Calculations on HfTi3S4O4 [Cmmm] with SevenNet-l3i5 (machine-learned potential) yield a heat of formation of -1.99 eV/atom. With PBEsol, we obtain for TaVTi2O8 [Immm] (remark: doubtful: it includes the strain energy of another functional's geometry) a heat of formation of -2.85 eV/atom. With PW91, we obtain for Mg4CdS5 [I-4m2] (remark: doubtful: it includes the strain energy of another functional's geometry) a heat of formation of -1.33 eV/atom. With PBE+D3(BJ), we obtain for Hf2ZrS6 [C2/m] a heat of formation of -1.70 eV/atom. Calculations on WMoO4 [Cm] with PBE (remark: doubtful: it includes the strain energy of another functional's geometry) yield a heat of formation of -1.92 eV/atom. With PBEsol, we obtain for TiCoPtAl [Pmmm] a heat of formation of -0.69 eV/atom. With PET-OMAD-S (machine-learned potential), we obtain for In4GaAs2Sb3 [Cm] a heat of formation of -0.13 eV/atom. Calculations on an atomically thin sheet of 1T-PtSSe (1-layer slab) with SevenNet-0 (machine-learned potential) (remark: doubtful: it includes the strain energy of another functional's geometry) yield a heat of formation of -0.35 eV/atom. With PET-OMAD-S (machine-learned potential), we obtain for Sc4InAlBN7 [Cm] a heat of formation of -1.21 eV/atom. Calculations on HfZrSSe3 [C2/m] with rev-vdW-DF2 yield a heat of formation of -1.45 eV/atom. With PBE+D4, we obtain for indium(II) sulfide [P-6m2] (remark: doubtful: it includes the strain energy of another functional's geometry) a heat of formation of -0.60 eV/atom. When InS (Pnnm) is measured, the formation enthalpy is -138.1 kJ/mol (298.15 K). Calculations on zinc-blende CdS [F-43m] with PBE+D3(BJ) (remark: doubtful: it includes the strain energy of another functional's geometry) yield a heat of formation of -0.69 eV/atom. Experiment gives it a formation enthalpy of -148 kJ/mol, or -0.765 eV per atom (give or take 0.022, at 298 K, by oxide melt solution calorimetry). With r2SCAN+D3(BJ), we obtain for an atomically thin sheet of Sn2SSe3 [P21/m] (1-layer slab) a heat of formation of -0.39 eV/atom. Calculations on Ni3AgIn8 [P422] with r2SCAN yield a heat of formation of -0.10 eV/atom. Calculations on YAuGe [P63mc] with SevenNet-0 (machine-learned potential) yield a heat of formation of -0.86 eV/atom. With LDA, we obtain for bismuthyl bromide [Pnma] (remark: doubtful: it includes the strain energy of another functional's geometry) a heat of formation of -1.36 eV/atom. As measured, BiOBr (P4/nmm) has a formation enthalpy of -297 kJ/mol.